| formula | symmetry | functional | mean atomic volume [Å3/atom] | lab value |
|---|---|---|---|---|
| alpha-PdBi2 | - | GGA-PBE | 26.1 | volume 24.95 Å³/atom (diffraction) |
| ordered Cs0.5Rb0.5Cl0.5I0.5 | R3m, #160 | GGA-PBE | 48.1 | - |
| ordered Rb0.5K0.5ZnF3 | Fm-3m, #225 | GGA-PBE | 14.4 | - |
| zinc-blende gallium antimonide | - | GGA-PBE | 30.0 | - |